According to LDA, Cd2SSe [Cm] (Cm order with 50% unlike pairs) has an energy relative to the Cm order with 44% unlike pairs of -1.218 meV/atom. According to PBEsol, HfMgB4 [Pmmm, No. 47] has a density of states within about 0.2 eV of the Fermi level of 0.228 states/eV per atom. At the PBEsol level, Al4AsSb3 [P3m1, No. 156] (remark: doubtful: it includes the strain energy of another functional's geometry) shows a formation energy of -0.16 eV per atom. According to PBEsol, perovskite CaCsF3 has a shear modulus (Hill average) of 29.32 GPa, a Young's modulus (Hill average) of 74.43 GPa, an elastic constant C11 of 108.2 GPa, an elastic constant C12 of 26.57 GPa and an elastic constant C44 of 23.45 GPa. Measurements on CaCsF3 (Pm-3m) find a shear modulus of 30.6 GPa (Voigt average of measured elastic constants), a C11 of 102 GPa, a C12 of 25.3 GPa and a C44 of 25.5 GPa. At the LDA level, V2WHfO8 [Cmmm, No. 65] (↑↓↑↓ spin stacking of (001) planes) shows a magnetic moment of 0.00 μB per atom. According to PBE+D3(BJ), WMoS4 [P-6m2, No. 187] (-0.5% biaxial strain parallel to (0001)) has a lattice constant a of 3.136 Å, a lattice constant c of 12.14 Å, a density of 6.555 g/cm³, a mean distance to the nearest neighbour of 2.400 Å, a shortest distance from W to its first shell of neighbours of 2.404 Å and a longest distance from W to its first shell of neighbours of 2.404 Å. At the PBEsol level, Ti2LaKO6 [Amm2, No. 38] (+0.5% biaxial strain parallel to (001)) (remark: without LO-TO splitting) shows a highest zone-center phonon of 720 cm⁻¹. At the HSE06@PBE level, Hf3Zr2Se10 [P-3m1] (+1% biaxial strain in the (0001) plane, other dimensions held) shows a calculated band gap of 1.04 eV. According to MACE-MPA-0 (machine-learned potential), perovskite-type Rh3LaB (uniaxially strained by +0.75% along [001]) has a volume of 15.7 Å³ per atom. Experiment gives unstrained Rh3LaB (Pm-3m) a volume of 15.27 Å³/atom (diffraction). At the PBE+D3(BJ) level, Mo2WS6 [Cm, No. 8] shows a volume of 17.2 Å³ per atom. At the PBE level, NiPdGe2 [P2_1/c, No. 14] (+3% biaxial strain parallel to (001)) shows a lattice constant a of 7.267 Å, a lattice constant b of 5.774 Å, a lattice constant c of 7.043 Å, a density of 8.264 g/cm³, a mean distance to the nearest neighbour of 2.458 Å and a shortest distance from Ni to its first shell of neighbours of 2.428 Å. At the PBEsol level, Zr2HfGeO8 [P-4m2, No. 115] (at 16 GPa) shows a change in volume of -7.062 %. According to PBE, GaInCu2Se4 [Aem2, No. 39] has an energy relative to the I-4 order of 28.40 meV/atom. At the PBE+D3 level, Bi3La [Pm-3m, No. 221] (remark: doubtful) shows a mean Fermi velocity of 8.423 10⁵ m/s. At the PBEsol level, Sn3ZrTe8 [R-3m, No. 166] shows a density of 6.559 g/cm³, a mean distance to the nearest neighbour of 2.918 Å, a lattice constant a of 8.069 Å, a lattice constant c of 19.77 Å and a mean distance from the Te site to its 3 nearest neighbours of 2.958 Å. At the MACE-MPA-0 (machine-learned potential) level, Ca8CdMgSe10 [P3m1, No. 156] shows a volume of 31.4 Å³ per atom. According to GFN1-xTB (tight binding), W4S3Se4Te [Cm, No. 8] (uniaxially strained by +0.8% along [010]) (remark: doubtful: it relaxed to a cell whose proportions differ from the given one's by over 8%) has an electron effective mass of 0.66 electron masses. At the PBEsol level, Ga2InP3 [P3m1, No. 156] (+1.5% biaxial strain parallel to (0001)) shows an electron effective mass of 0.08 electron masses. At the LDA level, Hf2ZrC3 [P-3m1, No. 164] shows a density of states within about 0.2 eV of the Fermi level of 0.144 states/eV per atom. At the PBEsol level, rock-salt TiN [Fm-3m] (+1.5% biaxial strain in the (001) plane) shows a density of 5.393 g/cm³, a mean distance to the nearest neighbour of 2.090 Å, a shortest distance from Ti to its first shell of neighbours of 2.090 Å, a longest distance from Ti to its first shell of neighbours of 2.135 Å and a strain normal to the (001) plane of -0.610 %. In experiments on unstrained TiN (face-centred cubic, Fm-3m), the density is 5.43 g/cm³. At the PBE level, shandite-type SnInCo3S2 (+1.5% biaxial strain parallel to (11-20)) shows a lattice constant a of 5.353 Å, a lattice constant c of 13.83 Å, a density of 6.968 g/cm³, a mean distance to the nearest neighbour of 2.321 Å, a shortest distance from Sn to its first shell of neighbours of 2.631 Å and a longest distance from Sn to its first shell of neighbours of 2.677 Å. In the lab, unstrained SnInCo3S2 (rhombohedral, R-3m) shows a = 5.319 Å. According to PBEsol, V4CN3 [Cmmm, No. 65] has a formation energy of -1.02 eV per atom. At the GLLB-SC level, CaAl2ZrO6 [R32] (at 4.5 GPa) shows a hole mass (harmonic mean over directions) of 1.094 m_e. At the PBE level, InNaGeS4 [P6_3, No. 173] (at 8 GPa) shows a lattice constant a of 6.122 Å, a lattice constant c of 10.34 Å, a density of 3.350 g/cm³, a mean distance to the nearest neighbour of 2.329 Å, a shortest distance from S to its first shell of neighbours of 2.125 Å and a longest distance from S to its first shell of neighbours of 2.407 Å. According to AM05, Ge3Sn [P2_1/m, No. 11] has a calculated band gap of 0.00 eV. According to rev-vdW-DF2, TiZrBa2O6 [Fm-3m, No. 225] has an electron effective mass of 0.58 electron masses. According to GW (G₀W₀@PBE), tetragonal TiPbO3 (-1.6% biaxial strain parallel to (110)) has a calculated band gap of 3.45 eV. According to PBEsol, Pd2Al3 [P-3m1, No. 164] (same cell size and shape as Al3Ni2) has a resistivity times mean free path, ρλ (along c) of 17.44 10⁻¹⁶ Ω m². According to PBE0@PBE, a sheet of NaInI4 has an ionization energy of 7.31 eV. At the PBE+D3(BJ) level, AlBAs2 [Amm2, No. 38] shows a density of states within about 0.4 eV of the Fermi level of 0.107 states/eV per atom. At the r2SCAN level, NbPb2AlO6 [Pmm2, No. 25] shows a formation energy of -2.40 eV per atom. According to HSE06@PBE, tetragonal GeO2 has a calculated band gap of 2.96 eV. Experiment gives it a band gap of 4.68 eV (rutile, 10 K, optical absorption).